Formula	Space group	Case	Method	Volume [Å³ per atom]	expt.
W2CrMoO12	Imm2, #44	under 4 GPa	PET-MAD-S 1.6 (machine-learned potential)	13.2	-
CoNi3CuAl5	P4mm, #99	-	r²SCAN	11.9	-
Pb3Sn2ZnS6	P4mm, #99	under 1.5 GPa	PET-OMat-S (machine-learned potential)	24.4	-
PbAl2HfO6	P4/mmm	-	PBE	10.4	-
Fe2Co3Pt3	P-4m2, #115	-	PBEsol	12.6	-
orthorhombic Sb2Se3	Pnma, #62	under biaxial strain of +2% in the (100) plane	MACE-MPA-0+D3(BJ) (machine-learned potential)	28.0	unstrained Sb2Se3 (Pnma): volume 26.92 Å³/atom (diffraction)
ZrSnO4	P-4m2	-	PBE	11.7	-
ordered HgSe0.75S0.25	P-43m, #215	under biaxial strain of +1.2% in the (001) plane	PET-MAD-S 1.6+D3(BJ) (machine-learned potential)	28.5	-
SnSi5C6	P3m1	-	PBEsol	11.2	-
ScAlN2	P4/mmm	-	LDA	9.7	-
BaTaO3	Pm-3m, #221	under biaxial strain of +3% in the (111) plane	PBE	14.4	-
RuPt2NiGe4	Pm, #6	ε_[010] = -4.5%, uniaxial	PBEsol	15.0	-
Sn4Si3C	P3m1, #156	-	r²SCAN	24.7	-
alpha-cristobalite SiO2	P41212	-	PET-OMat-S (machine-learned potential)	15.3	volume 14.35 Å³/atom (diffraction)
Mo5Ge3	I4/mcm, #140	under biaxial strain of +1.6% in the (001) plane	r²SCAN	15.3	-
TiMo7	C2/m, #12	ε_[001] = -1%, uniaxial	EAM (force field)	15.8	-